{"compound": "LaC₂", "space_group": "Fmmm, no. 69", "experiment": "LaC2 (phase not stated): band gap = 0 eV (a metal, no gap)", "method": "HSE06", "calculated energy gap [eV]": 0.00}
{"compound": "ordered Ga₀.₂Al₀.₈N", "space_group": "Imm2, no. 44", "system": "uniaxially strained by +1% along [100], zero transverse strain", "method": "r²SCAN", "strain energy [meV per atom]": 1.274, "uniaxial stress σ (positive in tension) [GPa]": 4.152}
{"compound": "SrPb2SiCl2", "space_group": "C2/m", "method": "GGA-PBEsol", "remark": "doubtful: it relaxed to a cell whose proportions differ from the given one's by over 8%", "ω_max(Γ) of the simulation cell [cm-1]": 319.4, "ΔE_mix vs. Immm Sr₃SiCl₂ and Immm Pb₃SiCl₂ [meV per atom]": -142.7}
{"compound": "CsHgBiF6", "space_group": "P312", "method": "GGA-PBEsol", "K0 [GPa]": 21}
{"compound": "LuInTa₂O₈", "space_group": "Cm, no. 8", "method": "r2SCAN+D3(BJ)-ATM", "harmonic mean of the directional hole effective masses [m₀]": 4.189}
{"compound": "double perovskite K₂LiScF₆", "method": "PET-MAD-S 1.6 (machine-learned potential)", "mean atomic volume [Å3/atom]": 13.4}
{"compound": "trigonal Se", "space_group": "P3121", "system": "-1.5% biaxial strain in the (10-10) plane", "experiment": "unstrained Se (P3221): volume = 27.10 Å³/atom (diffraction)", "method": "rVV10", "mean atomic volume [Å3/atom]": 26.5}
{"compound": "MgRh₅", "space_group": "P6̄2m, no. 189", "system": "(0001) plane strained biaxially by +2%", "method": "GGA-PBEsol", "mean density of states in a window of roughly ±0.2 eV centred on EF [states/eV per atom]": 1.241, "strain energy [meV per atom]": 13.08, "average in-plane normal stress (+ tensile, − compressive) [GPa]": 7.276}
{"compound": "Sc₂ZrAlC", "space_group": "P4/mmm, no. 123", "method": "MACE-MPA-0 (machine-learned potential)", "formation energy per atom [eV/atom]": -0.59}
{"compound": "LuCoPO", "space_group": "P4/nmm, no. 129", "system": "(001) plane strained biaxially by -0.75%", "method": "r2SCAN+rVV10", "net spin moment [μ_B/atom]": 0.12}
{"compound": "PdSe2", "space_group": "P21/c", "experiment": "PdSe2 (orthorhombic puckered pentagonal layered, Pbca): highest zone-centre phonon = 271.5 cm⁻¹ (300 K, Raman)", "method": "r2SCAN+rVV10", "remark": "without LO-TO splitting", "top zone-centre optical mode [cm-1]": 262}
{"compound": "CuPt-ordered GaAs₀.₅Sb₀.₅", "space_group": "R3m, no. 160", "system": "(0001) plane strained biaxially by +1.5%", "method": "r²SCAN", "ε⊥ (normal to the (0001) plane) [%]": -0.636}
{"compound": "MnHfSb₂", "space_group": "P3̄m1, no. 164", "method": "WC", "mean density of states in a window of roughly ±0.4 eV centred on EF [states/eV per atom]": 0.566, "spin polarization around the Fermi energy [%]": -2.12, "highest spin moment of any atom [Bohr magnetons]": 3.687}
{"compound": "TiTaNbRu₃", "space_group": "P4mm, no. 99", "method": "GGA-PBEsol", "remark": "without LO-TO splitting", "top zone-centre optical mode [cm-1]": 289}
{"compound": "Hg5SeTe4", "space_group": "Imm2", "method": "GGA-PBEsol", "K0 [GPa]": 43}
{"compound": "AuCoP", "space_group": "P4/nmm, no. 129", "method": "r²SCAN", "calculated density [g/cc]": 11.38, "mean nearest-neighbor separation [angstrom]": 2.280, "lattice parameter a [angstrom]": 3.891, "c lattice constant [angstrom]": 5.533, "mean radius of the first coordination shell around the gold site [angstrom]": 2.387}
{"compound": "Li2CuSb", "space_group": "F-43m", "method": "GGA-PBEsol", "Poisson's ratio νH in the Hill approximation": 0.230, "longitudinal sound velocity vl (polycrystalline) [km s⁻¹]": 4.518, "transverse elastic wave velocity in the polycrystal [km s⁻¹]": 2.674, "Debye characteristic temperature from elastic data [K]": 355.3}
{"compound": "SrLaAgSn", "space_group": "F4̄3m, no. 216", "method": "HSE06", "mean density of states in a window of roughly ±0.2 eV centred on EF [states/eV per atom]": 0.420, "Fermi velocity averaged over the Fermi surface [10⁵ m/s]": 4.196, "polycrystalline shear modulus in the Voigt-Reuss-Hill approximation [GPa]": 24.69, "E_Hill [GPa]": 62.45, "C11 [GPa]": 72.55, "C12 [GPa]": 30.08}
{"compound": "L12 TiCo3", "space_group": "Pm-3m", "system": "+1.5% biaxial strain in the (001) plane", "method": "GGA-PBEsol", "mean density of states in a window of roughly ±0.2 eV centred on EF [states/eV per atom]": 1.259, "Fermi velocity averaged over the Fermi surface [10⁵ m/s]": 2.310, "spin polarization around the Fermi energy [%]": -54.19, "highest spin moment of any atom [Bohr magnetons]": 1.087, "strain energy [meV per atom]": 3.566, "average in-plane normal stress (+ tensile, − compressive) [GPa]": 3.396}
{"compound": "Cs₂KPdCl₅F", "space_group": "Cm, no. 8", "system": "using the Rb₂KPdCl₅F cell parameters", "method": "GGA-PBEsol", "remark": "doubtful: the average over energy may be far from the value at the Fermi level itself, and can even change the other way", "mean density of states in a window of roughly ±0.2 eV centred on EF [states/eV per atom]": 0.506}
{"compound": "Ba₃SiS₅", "space_group": "I4/mcm, no. 140", "experiment": "Ba3SiS5 (Pnma): volume = 27.44 Å³/atom (diffraction)", "method": "mBEEF", "mean atomic volume [Å3/atom]": 27.7}
{"compound": "BaCu₂Ga₂", "space_group": "I4/mmm, no. 139", "method": "vdW-DF-cx", "mean density of states in a window of roughly ±0.2 eV centred on EF [states/eV per atom]": 0.608}
{"compound": "MnPt₃", "space_group": "Pm3̄m, no. 221", "system": "using the MnFe₃ cell parameters", "experiment": "unstrained MnPt3 (Pm-3m): ordered moment = 3.6 μB (for Mn, 77 K, neutron diffraction with magnetization)", "method": "LDA", "mean density of states in a window of roughly ±0.2 eV centred on EF [states/eV per atom]": 1.027, "Fermi velocity averaged over the Fermi surface [10⁵ m/s]": 4.382, "highest spin moment of any atom [Bohr magnetons]": 0.000}
{"compound": "ScIrGa₂", "space_group": "Cmcm, no. 63", "system": "pressure: 6 GPa", "method": "r²SCAN", "frequency of the lowest Γ-point optical mode (negative values denote imaginary frequencies) [cm-1]": 62.88}